{"formula": "Mg2CdZn3O6", "sg": "P31m", "xc": "MACE-MPA-0 (machine-learned potential)", "average volume per atom [A^3/atom]": 13.0}
{"formula": "anatase IrO2", "sg": "I41/amd", "xc": "PBEsol", "average volume per atom [A^3/atom]": 12.1, "measured": "IrO2 (P42/mnm): volume = 10.68 Å³/atom (diffraction)"}
{"formula": "Al3GaP4", "sg": "P-43m", "xc": "PET-MAD-S 1.6 (machine-learned potential)", "average volume per atom [A^3/atom]": 20.5}
{"formula": "Ti2Cu", "sg": "I4/mmm", "xc": "r2SCAN", "average volume per atom [A^3/atom]": 15.2}
{"formula": "SnSb2Te4", "sg": "R-3m", "xc": "rev-vdW-DF2", "average volume per atom [A^3/atom]": 32.6, "measured": "volume = 31.94 Å³/atom (diffraction)"}
{"formula": "BiSbS3", "sg": "Cm", "xc": "r2SCAN+D3(BJ)", "average volume per atom [A^3/atom]": 25.6}
{"formula": "ScInGeSiO7", "sg": "P1", "xc": "PBEsol", "average volume per atom [A^3/atom]": 12.2}
{"formula": "Li2TaNbO6", "sg": "C2", "xc": "revPBE", "average volume per atom [A^3/atom]": 12.9}
{"formula": "ScZrTiTaO8", "sg": "I-4", "xc": "PBE", "average volume per atom [A^3/atom]": 10.9}
{"formula": "Li3AgPd2H4", "sg": "Amm2", "xc": "PET-MAD-S 1.6 (machine-learned potential)", "average volume per atom [A^3/atom]": 10.3}
{"formula": "WMoO6", "sg": "P21", "xc": "PBE", "average volume per atom [A^3/atom]": 14.4}
{"formula": "MgZnS2", "sg": "P-4m2", "xc": "PBE", "average volume per atom [A^3/atom]": 21.6}